Compound & Space group & Case & Functional & Result & experimental value \\
\hline
L12 AuTi$_3$ & - & - & DFT (PBEsol) & density of states N(E) averaged over approximately E$_F$ ± 0.2 eV 1.574 states/eV per atom; mean magnitude of the group velocity on the Fermi surface 1.912 10⁵ m/s & - \\
Ga$_2$Al$_5$P$_4$Sb$_3$ & R3m & - & PET-OMat-S (machine-learned potential) & cell volume per atom 25 Å³ per atom & - \\
K$_2$Ag$_4$BiAs & Pmm2 & - & optPBE-vdW & density of states N(E) averaged over approximately E$_F$ ± 0.2 eV 0.080 states/eV per atom & - \\
MoP (molybdenum phosphide) & P$\bar{6}$m2 & - & r2SCAN+SOC & cell volume per atom 14 Å³ per atom & volume = 14.35 Å³/atom (diffraction) \\
D022 vanadium trialuminide & I4/mmm & - & hybrid DFT (HSE06) & cell volume per atom 14 Å³ per atom & - \\
HgZn$_4$STe$_4$ & I$\bar{4}$ & - & DFT (PBEsol) & bulk elastic modulus 53 GPa & - \\
BiSb$_3$In$_4$O$_{12}$ & Pm & - & r2SCAN+D4 & direction-averaged optical dielectric constant 5.475; n$_{avg}$ (long-wavelength limit, mean over directions) 2.340 & - \\
Sc$_2$MgSe$_4$ & R3m & - & DFT (PBEsol) & Debye temperature derived from elastic moduli 206.5 K & - \\
Na$_2$MgHgF$_6$ & R3 & +1% uniaxial strain along [1-100] & DFT (PBEsol) & energy difference ΔE with respect to the unstrained lattice 0.236 meV per atom; σ$_{uniaxial}$ (tensile > 0) 0.566 GPa & - \\
ordered In$_{0.2}$Al$_{0.8}$P & I$\bar{4}$m2 & - & DD-r2SCANH & calculated min. direct gap 2.546 eV & - \\
Al$_3$BP$_3$Sb & P3m1 & - & DFT (PBEsol) & density of states N(E) averaged over approximately E$_F$ ± 0.2 eV 0.152 states/eV per atom & - \\
Zr4In2CO & P-3m1 & - & DFT (PBEsol) & density of states N(E) averaged over approximately E$_F$ ± 0.2 eV 0.510 states/eV per atom; Hill-averaged shear modulus G$_H$ 70.77 GPa; Young's modulus (Voigt–Reuss–Hill average) 180.5 GPa; C$_{11}$ 220.8 GPa; C$_{12}$ 83.00 GPa; C$_{13}$ 93.52 GPa & - \\
Ta$_{10}$ZrV & C2/m & - & DFT (PBEsol) & average bond length from V to its 8 closest atoms 2.822 angstrom; average bond length from Zr to its 8 closest atoms 2.851 angstrom & - \\
ordered In$_{0.5}$Al$_{0.5}$Te & C2/m & - & hybrid DFT (HSE06) & effective mass of electrons 0.34 mₑ & - \\
HRhS$_2$ & Pmn2$_1$ & - & HSE06+D3(BJ) & calculated band gap 1.4 eV & - \\
Zn$_4$S$_2$SeTe & Amm2 & - & DFT (r2SCAN) & reciprocal of the direction-averaged inverse hole effective mass 0.313 mₑ & - \\